DFT results

HSE06+D3 predicts that hcp Ar (P63/mmc) has a lattice parameter along the a axis of 3.929 angstrom, a crystallographic density D_x of 1.546 g/cm^3 and a ⟨d_NN⟩ of 3.929 angstrom. As measured, it has a = 3.76, c = 6.141 Å (hcp, below -189.40 C). As measured, Ar (fcc, Fm-3m) has a density of 1.623 g/cm³ (at low temperature).
r2SCAN gives HfTiVTa2C5 (Pm) (+1.6% biaxial strain in the (001) plane) a lattice parameter along the a axis of 5.513 angstrom, a cell length b of 3.181 angstrom, a unit-cell parameter c of 12.71 angstrom, a crystallographic density D_x of 10.53 g/cm^3, a ⟨d_NN⟩ of 2.179 angstrom and a shortest V–X distance (X in the first shell) of 2.033 angstrom.
r2SCAN gives Ag2SiO3 (P212121) (+1.6% uniaxial strain along [010]) a lattice parameter along the a axis of 4.534 angstrom, a cell length b of 7.093 angstrom, a unit-cell parameter c of 10.04 angstrom, a crystallographic density D_x of 5.999 g/cm^3, a ⟨d_NN⟩ of 1.821 angstrom and a shortest Ag–X distance (X in the first shell) of 2.144 angstrom. Measurements on Ag2SiO3 (P212121) find a = 4.527, b = 7.108, c = 9.959 Å (diffraction, on the paper's own axes). Measurements on unstrained Ag2SiO3 (orthorhombic, P212121) find a density of 6070 kg/m³.
r2SCAN gives MgZn2O3 (I-4m2) a lattice parameter along the a axis of 3.236 angstrom, a unit-cell parameter c of 13.56 angstrom, a crystallographic density D_x of 4.748 g/cm^3 and a ⟨d_NN⟩ of 1.970 angstrom.